Within WC, β-quartz SiO$_{2}$ (under biaxial strain of +1.5% in the (0001) plane, other dimensions fixed) is found to have a calculated smallest direct gap of 5.920 eV. As measured, unstrained SiO2 (P42/mnm) has an optical gap of 8.75 eV (single crystal, 290 K, optical absorption threshold).
Within MS2, rock salt VN (Fm$\bar{3}$m) is found to have a density of states within about 0.2 eV of the Fermi level of 0.826 states/eV per atom and a mean Fermi velocity of 4.292 10⁵ m/s.
ruthenium oxide (Ru$_{3}$O$_{4}$) (Fd$\bar{3}$m) was studied in CHGNet 0.3.0 (machine-learned potential) (remark: without LO-TO splitting), where its highest zone-center phonon frequency equals 638 cm-1.
Fe (I4/mmm) was studied in r2SCAN, where its density of states within about 0.4 eV of the Fermi level equals 1.074 states/eV per atom and its largest spin moment on one atom equals 2.539 μB. Measurements on Fe (fcc, Fm-3m) find an ordered moment of 0.7 μB (for Fe, metastable fcc phase).